Computed values

Q: What does r²SCAN+D3(BJ) give for TiNb3S4Se4 (P3m1)?
A: The electron spin polarization in an energy window around E_F is -37.10 %, the shear modulus (VRH average) is 25.62 GPa, the Young's modulus E in the Hill approximation is 65.26 GPa, the elastic modulus C11 is 162.9 GPa, the elastic modulus C12 is 53.83 GPa and the elastic modulus C13 is 9.71 GPa.

Task: estimate the PBEsol result for Pt1 S10 Sn2 V2 (P-3m1).
Answer: electron spin polarization in an energy window around E_F 73.50 % and maximum site-projected spin moment 1.126 Bohr magnetons

Task: estimate the r²SCAN+rVV10 result for Sc4ZrFe5 (P4/mmm) (at 2 GPa).
Answer: electron spin polarization in an energy window around E_F -57.72 % and maximum site-projected spin moment 2.555 Bohr magnetons

Task: estimate the WC result for F6 K1 Re1 (Fm-3m) (+3% uniaxial strain along [110], other dimensions held).
Answer: electron spin polarization in an energy window around E_F 100 % and maximum site-projected spin moment 1.378 Bohr magnetons

Q: What does r²SCAN+D3(BJ) give for Hf2 Mo1 S6 (R-3) (at 2 GPa)?
A: The electron spin polarization in an energy window around E_F is 99.52 % and the maximum site-projected spin moment is 1.610 Bohr magnetons.

Task: estimate the r2SCAN result for pyrochlore Lu2V2O7 (Fd-3m) (at 2 GPa).
Answer: electron spin polarization in an energy window around E_F 99.98 % and maximum site-projected spin moment 1.009 Bohr magnetons
As measured, Lu2V2O7 (Fd-3m) at ambient pressure has an ordered moment of 0.95 μB (powder, for V, 5 K, SQUID saturation moment per V).

Task: estimate the r2SCAN result for DyFe3B2 (P6/mmm).
Answer: electron spin polarization in an energy window around E_F -70.62 % and maximum site-projected spin moment 4.575 Bohr magnetons

Task: estimate the HSE06 result for Cu1 La2 N3 (Immm) (-1.2% biaxial strain in the (100) plane) (remark: doubtful).
Answer: electron spin polarization in an energy window around E_F -57.61 %

Q: What does HSE06 give for Cu2 Gd2 In1 (P4/mbm) (remark: doubtful)?
A: The electron spin polarization in an energy window around E_F is 7.00 %.

Q: What does PBEsol give for Cl6 Fe1 Mg1 (R-3)?
A: The electron spin polarization in an energy window around E_F is -99.98 % and the maximum site-projected spin moment is 1.620 Bohr magnetons.

Q: What does PBEsol give for Ni2 Np1 Si2 (I4/mmm) (+2.25% biaxial strain in the (110) plane) (remark: doubtful: the cell isn't fully relaxed)?
A: The electron spin polarization in an energy window around E_F is 23.13 %.

Task: estimate the PBEsol result for Au3 Mn1 Na1 Te4 (P-43m).
Answer: electron spin polarization in an energy window around E_F 61.74 % and maximum site-projected spin moment 3.377 Bohr magnetons

Task: estimate the PBEsol result for Hf1 Ni7 (P-6m2) (+3.6% shear strain between [1-100] and [0001]) (remark: doubtful).
Answer: electron spin polarization in an energy window around E_F -42.79 %

Task: estimate the r²SCAN+rVV10 result for VMo2TaTe8 (P3m1).
Answer: electron spin polarization in an energy window around E_F 12.78 % and maximum site-projected spin moment 1.245 Bohr magnetons

Q: What does r2SCAN give for Ba2 Cu1 Ir1 O6 (I4/m) (+1% biaxial strain in the (100) plane)?
A: The electron spin polarization in an energy window around E_F is 38.28 %.

Task: estimate the r2SCAN result for Co1 Ir5 Si3 (I-4m2) (remark: doubtful).
Answer: electron spin polarization in an energy window around E_F -35.82 % and maximum site-projected spin moment 1.143 Bohr magnetons

Task: estimate the PBEsol result for Cr1 F6 Fr1 (R-3m) (spins ferromagnetic).
Answer: electron spin polarization in an energy window around E_F 99.52 % and maximum site-projected spin moment 0.980 Bohr magnetons

Q: What does r2SCAN give for Al1 Sn1 V6 (Pm-3)?
A: The electron spin polarization in an energy window around E_F is -41.23 %, the maximum site-projected spin moment is 0.323 Bohr magnetons, the Hill-averaged Poisson ratio is 0.356, the isotropic aggregate V_P is 6.077 km s⁻¹, the polycrystalline transverse sound velocity is 2.872 km s⁻¹ and the elastic-constant Debye temperature T_D is 396.0 K.

Task: estimate the r2SCAN result for Cr4 Ga1 Mg1 (P4/nmm) (on the lattice of Cr4AlGa) (remark: doubtful).
Answer: electron spin polarization in an energy window around E_F 10.23 %, maximum site-projected spin moment 2.447 Bohr magnetons, Hill-averaged Poisson ratio 0.243, isotropic aggregate V_P 7.148 km s⁻¹, polycrystalline transverse sound velocity 4.166 km s⁻¹ and elastic-constant Debye temperature T_D 596.1 K

Task: estimate the PBEsol result for Co6N (P-31m).
Answer: electron spin polarization in an energy window around E_F -49.40 % and maximum site-projected spin moment 1.339 Bohr magnetons

Task: estimate the PBEsol result for Co5 Nb1 Ti4 (P4/mmm) (at 8 GPa).
Answer: electron spin polarization in an energy window around E_F 10.37 %

Task: estimate the LDA result for Nb2 Se8 V1 W1 (Pmm2) (remark: doubtful).
Answer: electron spin polarization in an energy window around E_F -1.85 %

Q: What does PBEsol give for Cs2 F6 K1 Ti1 (Fm-3m) (-1.5% biaxial strain in the (111) plane)?
A: The electron spin polarization in an energy window around E_F is 100 %, the maximum site-projected spin moment is 0.798 Bohr magnetons and the direction-averaged in-plane stress σ_ip (positive for tension) is -0.716 GPa.

Task: estimate the BEEF-vdW result for Co2 Ga1 La1 (P63/mmc).
Answer: electron spin polarization in an energy window around E_F -46.31 % and maximum site-projected spin moment 0.643 Bohr magnetons